{"formula": "tetragonal Ge", "sg": "I4/mmm", "case": "(110) surface plane, 12.2 Å film, hydrogen-capped", "xc": "PBE", "electron affinity χ [eV]": 3.8}
{"formula": "cubic Cs2ScInF6", "sg": "Fm-3m", "case": "(110) surface plane, 13.4 Å film", "xc": "PBE", "electron affinity χ [eV]": 1.8}
{"formula": "trigonal SnSi2CGe2", "sg": "P3m1", "case": "(11-20) surface plane, 3.8 Å film", "xc": "r2SCAN", "electron affinity χ [eV]": 4.3}
{"formula": "GeSiO4", "sg": "C2221", "case": "(110) surface, 10.0 Å film", "xc": "PBE0@PBE", "electron affinity χ [eV]": 3.2}
{"formula": "Al5InTe3Se3", "case": "2D sheet", "xc": "PBEsol", "remark": "doubtful", "electron affinity χ [eV]": 3.7}
{"formula": "trigonal InGa2AsSb2", "sg": "P3m1", "case": "(11-20) surface plane, 4.3 Å film", "xc": "PBE+D3(BJ)", "electron affinity χ [eV]": 3.7}
{"formula": "Al2SeS", "sg": "P63mc", "case": "sheet, 1 layer", "xc": "PBE+D3(BJ)", "electron affinity χ [eV]": 4.0}
{"formula": "SnPtSe4", "sg": "P2/m", "case": "sheet, 1 layer", "xc": "PBE+D3(BJ)", "electron affinity χ [eV]": 4.6}
{"formula": "rutile HfO2", "case": "(001) surface plane, 8.0 Å film", "xc": "WC", "electron affinity χ [eV]": 1.9, "expt.": "HfO2 (phase not stated): electron affinity 2.5 eV"}
{"formula": "orthorhombic Ge2SSe", "sg": "Pmc21", "case": "2D sheet, 4 layers", "xc": "LAK", "remark": "doubtful", "electron affinity χ [eV]": 3.3}
{"formula": "zinc-blende InSb", "sg": "F-43m", "case": "(110) surface, 9.2 Å film", "xc": "r2SCAN", "electron affinity χ [eV]": 3.8, "expt.": "electron affinity 4.59 eV (single crystal, (110) face, photoelectric threshold minus gap)"}
{"formula": "hexagonal LiCl", "sg": "P63mc", "case": "(10-10) surface plane, 6.8 Å film", "xc": "PBE+D3(BJ)", "electron affinity χ [eV]": 1.8}
{"formula": "rhombohedral GeSb2Te4", "sg": "R3m", "case": "2D sheet, 1 layer", "xc": "rev-vdW-DF2", "remark": "doubtful", "electron affinity χ [eV]": 4.9}
{"formula": "wurtzite BN", "case": "(10-10) surface plane, 8.9 Å film", "xc": "HSE06", "electron affinity χ [eV]": 2.0, "expt.": "BN (cubic, F-43m): electron affinity -0.3 eV"}
{"formula": "hexagonal PbZnTe2", "sg": "P63mc", "case": "2D sheet, 2 layers", "xc": "LDA", "remark": "doubtful", "electron affinity χ [eV]": 4.3}
{"formula": "monoclinic Cd2HgS2Se", "sg": "Cm", "case": "(010) surface plane, 8.3 Å film", "xc": "r2SCAN", "electron affinity χ [eV]": 4.4}
{"formula": "wurtzite GaP", "case": "(11-20) surface plane, 7.7 Å film", "xc": "rSCAN", "electron affinity χ [eV]": 3.9, "expt.": "GaP (cubic, F-43m): electron affinity 4 eV"}
{"formula": "InSe", "sg": "R3m", "case": "sheet, 3 layers", "xc": "LDA", "electron affinity χ [eV]": 4.8, "expt.": "InSe (layered, R3m): electron affinity 4.45 eV (few layers)"}
{"formula": "tetragonal Ga2AlBi3", "sg": "I-4m2", "case": "(100) surface plane, 4.5 Å film", "xc": "PBE", "electron affinity χ [eV]": 3.8}
{"formula": "InGaPAs", "sg": "R3m", "case": "(11-20) surface, 8.3 Å film", "xc": "LDA", "electron affinity χ [eV]": 4.1}
{"formula": "monoclinic W3MoS6Se2", "sg": "Cm", "case": "2D sheet, 2 layers", "xc": "PBE+D3(BJ)", "remark": "doubtful", "electron affinity χ [eV]": 3.6}
{"formula": "monoclinic Hf3SSe5", "sg": "Cm", "case": "2D sheet, 2 layers", "xc": "r2SCAN+D3(BJ)-ATM", "electron affinity χ [eV]": 5.1}
{"formula": "orthorhombic WSeTe", "sg": "Pnma", "case": "2D sheet, 2 layers", "xc": "LDA", "electron affinity χ [eV]": 4.0}
{"formula": "cubic AlSb", "sg": "F-43m", "case": "(110) surface plane, 11.0 Å film", "xc": "PBE", "electron affinity χ [eV]": 4.2, "expt.": "electron affinity 3.65 eV (single crystal, (110) face, photoelectric threshold minus gap)"}